First-principles data

We ran TPSS on ThNF (space group R-3m) (+2.25% biaxial strain in the (0001) plane, other dimensions held) and found that its theoretical VBM–CBM gap is 2.3 eV. Experimentally, unstrained ThNF (R-3m) has a band gap of 3.0 eV (approximate experimental value).
When Mg1 O6 Se1 Sn1 (space group P312) is calculated with DD-RSH-CAM, the theoretical VBM–CBM gap is 5.6 eV.